Simulation summary

We ran PBEsol+D3(BJ) on C<sub>2</sub>H<sub>6</sub>N<sub>10</sub>S<sub>2</sub> (No. 2) (at 6 gigapascals) and found that its average volume per atom is 8.4 Å^3/atom.
When AuCu<sub>5</sub>Ge<sub>2</sub>Mg<sub>8</sub> (No. 12) (at 8 gigapascals) is calculated with BEEF-vdW, the D(E) averaged from about 0.4 eV below to about 0.4 eV above E<sub>F</sub> is 0.274 states/eV per atom.
We ran r²SCAN+D3(BJ) on Pt<sub>3</sub>SSe<sub>9</sub>Sn<sub>2</sub> (No. 8) and found that its average volume per atom is 23.0 Å^3/atom.
We ran LDA (VWN) on Cu<sub>3</sub>NiPdSc (No. 160) and found that its D(E) averaged from about 0.2 eV below to about 0.2 eV above E<sub>F</sub> is 0.423 states/eV per atom.
When WC-type BRu (at 3 gigapascals) is calculated with r²SCAN, the a-axis length is 2.850 Å, the c is 2.840 Å, the density is 9.300 g cm⁻³, the nearest-neighbor distance averaged over all atoms is 2.173 Å, the smallest first-neighbour distance of boron is 2.173 Å and the maximum first-shell B–neighbour separation r<sub>max</sub> is 2.173 Å. Experimentally, BRu (WC type, P-6m2) at ambient pressure has a = 2.852, c = 2.855 Å.
We ran rev-vdW-DF2 on Bi<sub>2</sub>Sb<sub>2</sub>Sc<sub>2</sub>Te<sub>9</sub> (No. 8) (at 4 gigapascals) (remark: doubtful: the gap is so narrow that the bands may be inverted) and found that its reciprocal of the direction-averaged inverse hole effective mass is 0.159 m₀.
We ran PET-OMat-S (machine-learned potential) on HfMo2VO8 (C222) (remark: not the ground state) and found that its isotropic shear modulus μ (Hill approximation) is 31.25 GPa, its Young's modulus E in the Hill approximation is 88.42 GPa, its polycrystalline Poisson's ratio ν (Hill average) is 0.415, its isotropic aggregate V<sub>P</sub> is 6.067 km s⁻¹, its shear sound speed (polycrystalline) is 2.318 km s⁻¹ and its θ<sub>D</sub>^el is 332.3 K.
When SrGa2PtO6 (R-3) is calculated with BEEF-vdW, the reciprocal of the direction-averaged inverse hole effective mass is 2.437 m₀ and the median optical excitation energy is 6.183 eV.
We ran HSE06 on AsBiPbRb<sub>2</sub>Sn (No. 8) and found that its computed E<sub>g</sub> is 0.26 eV.
We ran PET-MAD-S 1.6 (machine-learned potential) on Ag<sub>2</sub>GaPt<sub>2</sub> (No. 71) and found that its isotropic shear modulus μ (Hill approximation) is 22.36 GPa, its Young's modulus E in the Hill approximation is 63.08 GPa, its polycrystalline Poisson's ratio ν (Hill average) is 0.410, its isotropic aggregate V<sub>P</sub> is 3.397 km s⁻¹, its shear sound speed (polycrystalline) is 1.325 km s⁻¹ and its θ<sub>D</sub>^el is 171.9 K.
When Mo<sub>6</sub>NbTa<sub>5</sub> (No. 71) (at 6 gigapascals) is calculated with PBEsol, the average volume per atom is 15.9 Å^3/atom.
We ran HSE12 on As<sub>2</sub>O<sub>9</sub>S<sub>2</sub> (No. 14) (at 1.5 gigapascals) (remark: doubtful: the result may have an error that comes from the set-up or the analysis) and found that its m<sub>e</sub>* is 1.54 m₀.
We ran MACE-MPA-0 (machine-learned potential) on Sr4Sn3O10 (I4/mmm) and found that its average volume per atom is 14.5 Å^3/atom.
When Co<sub>3</sub>CuSn<sub>4</sub> (No. 156) is calculated with LDA, the D(E) averaged from about 0.2 eV below to about 0.2 eV above E<sub>F</sub> is 1.149 states/eV per atom, the near-E<sub>F</sub> spin polarization is -49.30 % and the maximum local spin moment is 1.540 μB.
When Al<sub>2</sub>Ti<sub>2</sub>W (No. 12) (+2.4% equibiaxial strain in (001), other strain components zero) is calculated with HSE06, the D(E) averaged from about 0.2 eV below to about 0.2 eV above E<sub>F</sub> is 0.369 states/eV per atom, the total energy per atom referenced to zero strain is 19.61 meV/atom and the mean in-plane stress (negative in compression) is 7.757 GPa.
When S<sub>3</sub>Sc<sub>2</sub> (No. 70) is calculated with DD-r²SCANH, the computed E<sub>g</sub> is 2.25 eV. Measurements on it find a band gap of 2.78 eV.
When ordered Mg<sub>0.25</sub>Cd<sub>0.75</sub>Se<sub>0.75</sub>Te<sub>0.25</sub> (No. 38) is calculated with HSE06, the computed minimum direct band gap is 1.520 eV and the reciprocal of the direction-averaged inverse hole effective mass is 0.304 m₀.
We ran r²SCAN on Cd<sub>2</sub>Pb<sub>2</sub>Se<sub>5</sub>Sn (No. 2) and found that its m<sub>e</sub>* is 0.31 m₀.
When C<sub>4</sub>H<sub>12</sub>Ag<sub>2</sub>N<sub>4</sub>O<sub>8</sub>Pt (No. 14) (at 2 gigapascals) is calculated with LDA, the computed minimum direct band gap is 1.058 eV.
We ran HSE06+D3(BJ) on Sn5SSe5Te4 (P3m1) and found that its D(E) averaged from about 0.4 eV below to about 0.4 eV above E<sub>F</sub> is 0.149 states/eV per atom.
When LiMgPdSn (No. 111) is calculated with PBEsol, the average volume per atom is 16.8 Å^3/atom. Experimentally, LiMgPdSn (F-43m) has a volume of 16.54 Å³/atom (diffraction).
When LaYRh2In4 (C2/m) is calculated with optB88-vdW, the computed E<sub>g</sub> is 0.00 eV.
We ran DSH on C14H10N4O4 (P-1) (at 0.5 GPa) and found that its computed E<sub>g</sub> is 6.39 eV.
When CoGa<sub>5</sub>Zr (No. 123) is calculated with rSCAN, the average volume per atom is 15.8 Å^3/atom.